Computed values

| compound | space group | case | method | remark | result | experiment |
|---|---|---|---|---|---|---|
| TiSiC2 | P3m1, no. 156 | N_C (site 3 of 6), 16.7% N doping | hybrid DFT (HSE06) | doubtful: the moment doesn't fit the electron count, so bands are partly filled on this k-mesh | calculated widest gap in the density of states around E_F 1.210 eV; calculated electronic gap between occupied and empty levels 0.000 eV; net magnetic moment of the simulation cell (spin only) 0.520 Bohr magnetons; largest local magnetic moment (spin contribution) 0.107 Bohr magnetons | - |
| TaNb2Co3Ge2Si | Amm2, no. 38 | - | DFT-PBEsol | - | V/N 13.5 A^3/atom | - |
| Ti2MnFe9N3 | P-3m1, no. 164 | - | rSCAN | doubtful | net magnetization 1.38 Bohr magnetons per atom | - |
| stishovite (SiO2) | P42/mnm | (001) surface, 6.7 Å film | SevenNet-0 (machine-learned potential) | - | E_surf 2.68 J/m^2 | SiO2 (amorphous): mean surface energy 0.26 J/m² (296 K, total surface energy, anhydrous, heat of solution) |
| GaAlNP | P3m1, no. 156 | (11-20)-oriented surface, 7.1 Å slab | hybrid DFT (HSE06) | - | calculated smallest direct gap 1.945 eV | - |
| α-GeTe | - | - | PET-OMAD-S (machine-learned potential) | - | elastic modulus C44 41.63 GPa; Poisson's ratio ν_H in the Hill approximation 0.224; longitudinal wave speed c_L in a polycrystal 3.461 km s⁻¹; S-wave velocity of the polycrystalline material 2.065 km s⁻¹; Debye temperature Θ_D from the average sound velocity 229.4 K | Poisson's ratio 0.27 (resonant ultrasound spectroscopy at room temperature), longitudinal speed of sound 3437 m/s, or 3.437 km/s, transverse speed of sound 1.8 km/s (polycrystal, resonant ultrasound spectroscopy), Debye temperature 205 K (trigonal, distorted NaCl, calorimetric, three-dimensional Debye fit, 50 K to room temperature) |
| W3PdGe2Si3 | Fmm2, no. 42 | - | DFT-PBE | - | ρ_calc 11.10 g/cc; average nearest-neighbor distance ⟨d_NN⟩ 2.635 Å; lattice parameter a 4.614 Å; unit-cell edge length b 13.93 Å; c-axis lattice parameter 8.262 Å; mean bond length at the Ge site for 10-fold coordination 2.714 Å | - |
| B2 NiMn | Pm-3m | (110) surface, 6.1 Å film | DFT-PBEsol | - | WF 4.71 eV | - |
| Ba2BiSbO4Cl2 | Amm2, no. 38 | - | DFT-PBEsol | - | reciprocal of the direction-averaged inverse hole effective mass 3.088 m_0; polycrystalline shear modulus in the Voigt-Reuss-Hill approximation 22.41 GPa; Hill-averaged Young's modulus 57.72 GPa; Γ-point frequency of the computational cell's topmost phonon branch 568.7 cm^-1; excess enthalpy over a mechanical mixture of Cmcm BaSbO2Cl and Cmcm BaBiO2Cl -0.740 meV atom⁻¹; Poisson's ratio ν_H in the Hill approximation 0.288 | - |
| InSb | - | thin (10-10)-oriented layer, ≈12 Å thick, Sb → As substitution at the outermost Sb sites | rVV10 | - | calculated energy gap 0.43 eV | - |
| 4Hb-TaSe2 | - | - | PBE+D3(BJ) | - | V/N 20.9 A^3/atom | volume 21.67 Å³/atom (diffraction) |
| VO2 | - | thin (100)-oriented layer, ≈11 Å thick, O → S substitution at the outermost O sites | DFT (LDA) | - | net magnetization 0.23 Bohr magnetons per atom | - |